Computed values

| compound | symmetry | system | functional | volume [Å³/atom] | measured |
|---|---|---|---|---|---|
| TiSnS4 | I-4 | -1.5% uniaxial strain along [001] | DFT (PBEsol) | 25.0 | - |
| InGaS2 | P-3m1 | - | PBE+D3(BJ) | 23.8 | - |
| InGaScAlO6 | Cm | +0.75% biaxial strain in the (001) plane | MACE-MPA-0 (machine-learned potential) | 12.3 | - |
| GeBiSbTe4 | R-3m | at 2 GPa | r2SCAN+rVV10 | 30.2 | - |
| GaAl3B2N6 | P3m1 | at 8 GPa | DFT (PBEsol) | 8.8 | - |
| zinc-blende silver monochloride | - | - | GFN1-xTB (tight binding) | 27.7 | AgCl (Fm-3m): volume 21.33 Å³/atom (diffraction) |
| lanthanum lutetium oxide | P3m1 | - | WC | 14.1 | - |
| hexagonal trirubidium antimonide | P63/mmc | -4.5% uniaxial strain along [1-100] | revPBE+D3 | 50.6 | - |
| Mo2Co | Fm-3m | at 8 GPa | EAM (force field) | 16.3 | - |
| ZrSiC2 | P63mc | - | r2SCAN meta-GGA | 13.4 | - |
| CaMnN2 | P63/mmc | spins alternating (10-10) planes | DFT (PBE) | 10.9 | - |
| InSn3 | Fm-3m | -0.8% uniaxial strain along [111] | DFT (PBEsol) | 26.3 | - |
| In2Ga3P3As2 | Cm | -2.25% biaxial strain in the (100) plane | DFT (PBE) | 23.4 | - |
| In4Se3S | P3m1 | +1% biaxial strain in the (0001) plane | PBE+D3(BJ) | 29.1 | - |
| BiSbS3 | Cm | - | PBE+D3(BJ) | 24.6 | - |
| aluminum orthotantalate | P-4m2 | - | PW91 | 10.1 | AlTaO4 (C2/m): volume 11.73 Å³/atom (diffraction) |
| TaVN2 | P-6 | - | MACE-MPA-0 (machine-learned potential) | 10.0 | - |
| Ba2SbNbSe6 | P-3m1 | - | PET-MAD-S 1.6 (machine-learned potential) | 29.7 | - |
| high quartz (silicon(IV) oxide) | - | - | r2SCAN+rVV10 | 13.6 | volume 13.23 Å³/atom (diffraction) |
| InAlAsSb | Pmm2 | -3% biaxial strain in the (100) plane | DFT (PBE) | 28.2 | - |
| Cd4TeS3 | P-43m | +2.4% uniaxial strain along [111] | Stillinger-Weber (force field) | 27.3 | - |
| Mg6AuPd | P4/mmm | - | DFT (PBEsol) | 18.4 | - |
| Ti2SiO6 | C2 | -1% uniaxial strain along [001] | DFT (PBE) | 16.8 | - |
| BaBiO2Cl | Cmcm | - | DFT (PBEsol) | 21.6 | - |
| AsVTe4 | Cmmm | at 0.5 GPa | DFT (PBE) | 29.6 | - |
| SnSiO4 | Cc | - | DFT (PBE) | 18.0 | - |
| Y2TaNbO8 | P2 | +3% uniaxial strain along [010] | SevenNet-0 (machine-learned potential) | 12.9 | - |
| zirconium diphosphide | Pnma | -0.5% uniaxial strain along [010] | DFT (PBEsol) | 16.2 | unstrained ZrP2 (Pnma): volume 16.69 Å³/atom (diffraction) |
| InAlSb2 | P-4m2 | - | PET-MAD-S 1.6+D3(BJ) (machine-learned potential) | 31.6 | - |
| Bi2Se | P-3m1 | - | PBE+D3(BJ) | 30.3 | - |
| TlGaSSe | P-6m2 | +2% uniaxial strain along [1-100] | PET-OMAD-S+D3(BJ) (machine-learned potential) | 24.4 | - |
| MoRu2Pt2Al4 | P3m1 | - | PET-OMat-S (machine-learned potential) | 17.4 | - |